First-principles data

Compound & Symmetry & Case & Theory & Remark & Result & experiment \\
\hline
BaMg$_{2}$SbBi & P3m1, #156 & - & DFT-r2SCAN & - & cell parameter a 4.836 Å; c lattice constant 8.249 Å; calculated density 5.135 g/cm3; mean NN distance 3.042 Å & - \\
Ca2Pd & I4/mmm & - & HISS & - & calculated band gap 0.00 eV & - \\
CoY & P2$_{1}$/m, #11 & - & DFT-HSE06 & - & calculated band gap 0.00 eV & - \\
AlN & P4$_{2}$/mnm, #136 & +2% biaxial strain parallel to (110), zero out-of-plane strain & DFT (LDA) & - & energy difference ΔE with respect to the unstrained lattice 12.95 meV per atom; mean in-plane stress σ$_{∥}$ (positive = tensile) 9.358 GPa & - \\
RbBiIn$_{2}$I$_{6}$ & R3, no. 146 & - & HISS & - & calculated direct band gap 2.755 eV; G$_{VRH}$ 1.71 GPa; E$_{VRH}$ 4.86 GPa; C11 12.72 GPa; C12 11.14 GPa; C13 8.97 GPa & - \\
Y$_{2}$CBr$_{2}$ & R$\bar{3}$m, #166 & - & DFT (LDA) & - & volume per atom 22.2 Å^3/atom & - \\
Ir$_{3}$V & P6$_{3}$/mmc, #194 & - & vdW-DF3-opt2 & - & volume per atom 13.8 Å^3/atom & Ir3V (Pm-3m): volume 13.85 Å³/atom (diffraction) \\
Co2HfGa & P4/mmm & +3% biaxial strain in the (001) plane, other dimensions held & MACE-MPA-0 (machine-learned potential) & - & energy difference ΔE with respect to the unstrained lattice 22.79 meV per atom; mean in-plane stress σ$_{∥}$ (positive = tensile) 8.340 GPa & - \\
Be$_{2}$SrBa$_{3}$As$_{4}$ & Cm, #8 & - & WC & doubtful: it includes the strain energy of another functional's geometry & ΔH$_{mix}$ relative to Sr$_{2}$BeAs$_{2}$ (Cmc21) and Ba$_{2}$BeAs$_{2}$ (Cmc21) 7.721 meV per atom & - \\
Zn$_{5}$Ga & P$\bar{3}$m1, #164 & - & vdW-DF3-opt2 & - & calculated band gap 0.00 eV & - \\
Ga$_{2}$Se$_{3}$ & Pnma, #62 & - & DFT-HSE06 & - & calculated band gap 2.07 eV & Ga2Se3 (Cc): band gap 2.28 eV (optical absorption edge) \\
Co$_{2}$FeIr$_{6}$Zr$_{3}$ & C2/m, #12 & - & DFT-PBEsol & not the ground state & formation enthalpy -0.53 eV per atom & - \\
InNb$_{2}$C & R3m, #160 & - & DFT-r2SCAN & without LO-TO splitting & maximum zone-center phonon frequency (no LO-TO splitting) 620 1/cm & - \\
Ba$_{5}$Sb$_{2}$OTe & P4/mmm, #123 & - & DFT-PBEsol & - & compression modulus 36 GPa & - \\
Nb$_{4}$B$_{2}$SnTe & P$\bar{6}$m2, #187 & - & MACE-MPA-0 (machine-learned potential) & without LO-TO splitting & maximum zone-center phonon frequency (no LO-TO splitting) 475 1/cm & - \\
HfSc$_{2}$CaO$_{6}$ & R$\bar{3}$, #148 & - & DFT-HSE06 & - & volume per atom 14.0 Å^3/atom & - \\
CuAg & Fd-3m & on the lattice of PdAg & HSE12 & doubtful & density of electronic states g(E) within roughly 0.2 eV on either side of the Fermi level 0.260 states/eV per atom & - \\
YCs2BiSeS3 & Pm & - & M11 & - & calculated direct band gap 7.356 eV & - \\
VLiNaKTe$_{4}$ & I$\bar{4}$, #82 & - & DFT-r2SCAN & doubtful & ε$_{s}$ 13.1 & - \\
K4ZnBiSb & R3m & - & DFT (LDA) & - & m$_{e}$* 0.20 m_0 & - \\
ZnCu$_{2}$I$_{4}$ & P$\bar{4}$2m, #111 & - & revTPSS & - & directionally averaged hole effective mass (harmonic mean) 0.620 m_0 & - \\
In$_{3}$PAs$_{2}$ & Imm2, #44 & - & optB86b-vdW & - & volume per atom 27.9 Å^3/atom & - \\
Cu$_{4}$Pd & I4/m, #87 & +1.5% strain applied along the [001] axis & MACE-MPA-0 (machine-learned potential) & - & volume per atom 12.8 Å^3/atom & unstrained Cu4Pd (P42/m): volume 12.44 Å³/atom (diffraction) \\
Rb2AgSb & Cmcm & - & r2SCAN+D4 & doubtful: it includes the strain energy of another functional's geometry & formation enthalpy -0.45 eV per atom & - \\